First-principles data

At the r²SCAN+SOC level, beta-manganese pyrovanadate in No. 12 (-0.8% biaxial strain in the (001) plane) shows a highest spin magnetic moment among all atomic sites of 4.470 μ_B and a magnitude of the largest atomic orbital magnetic moment of 0.002 μ_B. In experiments on unstrained Mn2V2O7 (alpha, triclinic, P-1), the ordered moment is 5.19 μB (single crystal, for Mn, 4 K, single-crystal neutron diffraction refinement).
According to r2SCAN, wurtzite-derived N3PZn2 has an average volume per atom of 10.4 Å³ per atom.
According to r2SCAN, Ga4AlN2As3 in R3m (at 10 GPa) has a lattice parameter a of 3.555 Å, a unit-cell parameter c of 44.53 Å, a density of 5.711 g/cm3 and a mean NN distance of 2.125 Å.
At the LDA level, W3VS6Se2 in P3m1 shows a total magnetic moment per atom of 0.04 Bohr magnetons per atom.
According to PET-MAD-S 1.6 (machine-learned potential), OII-hafnia (+1% uniaxial strain along [010]) has an average volume per atom of 10.0 Å³ per atom. In experiments on unstrained HfO2 (P21/c), the volume is 11.53 Å³/atom (diffraction).
At the LDA level, Al3NiPdPtZr3 in No. 190 (remark: doubtful: it includes the strain energy of another functional's geometry) shows a relative energy E_rel (reference: P-6 ordering) of -1.614 meV per atom.
According to PET-MAD-S 1.6 (machine-learned potential), Li2PbF6 in R3 (remark: without LO-TO splitting) has a highest Γ-point phonon frequency of 526 1/cm.
According to vdW-DF-C09, Cu2F6Mn in No. 12 has a total magnetic moment per atom of 0.33 Bohr magnetons per atom.
According to HISS, CdLa2MnO6 in No. 146 (R3 order with 71% unlike pairs) (remark: doubtful: it includes the strain energy of another functional's geometry) has a relative energy E_rel (reference: R-3 ordering) of 159.1 meV per atom.
At the N12 level, MgO4V2 in No. 141 (at 5 GPa) shows an average volume per atom of 9.9 Å³ per atom. When MgO4V2 (Fd-3m) at ambient pressure is measured, the volume is 10.66 Å³/atom (diffraction).
At the PBEsol level, Ag3F7Ti in No. 8 shows a density of 5.313 g/cm3, a mean NN distance of 1.987 Å, a lattice parameter a of 8.704 Å, a lattice parameter b of 7.143 Å, a unit-cell parameter c of 6.009 Å and a lattice angle β of the conventional cell of 122.4 degrees.
According to rev-vdW-DF2, Bi3Se4 in R-3m (-3% biaxial strain in the (0001) plane, other dimensions held) has a D(E) averaged from about 0.2 eV below to about 0.2 eV above EF of 0.496 states/eV per atom, an elastic strain energy of 18.62 meV per atom and an average in-plane stress (tensile positive) of -3.496 GPa.
According to SevenNet-l3i5 (machine-learned potential), AgO2Tl in No. 166 (remark: without LO-TO splitting) has a highest Γ-point phonon frequency of 524 1/cm.
At the PET-MAD-S 1.6 (machine-learned potential) level, Sb2Sc2Se3Te3 in No. 44 shows an E_f of -0.68 eV atom⁻¹.
At the PBEsol level, Co3NiRu3 in No. 107 (-4.5% biaxial strain in the (001) plane, other dimensions held) shows a mean NN distance of 2.424 Å, a minimum distance from Ru to its nearest neighbors of 2.458 Å and a d_max from Ru to its first coordination shell of 2.625 Å.
At the rev-vdW-DF2 level, CrO6Pd2 in No. 12 (spins alternating (110) planes) shows a D(E) averaged from about 0.4 eV below to about 0.4 eV above EF of 0.430 states/eV per atom, a highest spin magnetic moment among all atomic sites of 1.848 μ_B and an E − E(FM start) of 116.4 meV per Cr atom.
According to PET-OMAD-S (machine-learned potential), BaMg2Si2O7 in C2/c (-2% uniaxial strain along [100]) has an elastic strain energy of 1.249 meV per atom and a uniaxial stress (tension positive) of -1.514 GPa.
At the r²SCAN+rVV10 level, NbTe4W in No. 8 shows a density of 8.275 g/cm3, a mean NN distance of 2.738 Å, a lattice parameter a of 14.03 Å, a lattice parameter b of 3.632 Å, a unit-cell parameter c of 6.272 Å and a lattice angle β of the conventional cell of 98.70 degrees.
According to TM, Co3Pd5 in No. 123 (+3% biaxial strain in the (001) plane, other dimensions held) has a D(E) averaged from about 0.2 eV below to about 0.2 eV above EF of 0.930 states/eV per atom, an electron spin polarization in an energy window around EF of -68.04 % and a highest spin magnetic moment among all atomic sites of 2.088 μ_B.
According to r²SCAN+SOC, CrFe3S4 in P-43m (remark: doubtful) has a D(E) averaged from about 0.2 eV below to about 0.2 eV above EF of 0.676 states/eV per atom, a highest spin magnetic moment among all atomic sites of 2.840 μ_B and a magnitude of the largest atomic orbital magnetic moment of 0.059 μ_B.
According to PET-OMat-S (machine-learned potential), Be2CdHgSe4 in No. 121 has an average volume per atom of 23.1 Å³ per atom.
At the SCAN+rVV10 level, Ni2Y2Zn in No. 71 shows a D(E) averaged from about 0.2 eV below to about 0.2 eV above EF of 0.622 states/eV per atom.
At the r²SCAN+D3(BJ) level, SSe6Sn4Te in No. 156 (+3% uniaxial strain along [11-20]) shows an average volume per atom of 26.9 Å³ per atom.
At the PBEsol level, Ga3AlAs3Sb in R3m (+1.2% biaxial strain in the (0001) plane) shows an elastic strain energy of 2.882 meV per atom and an average in-plane stress (tensile positive) of 1.653 GPa.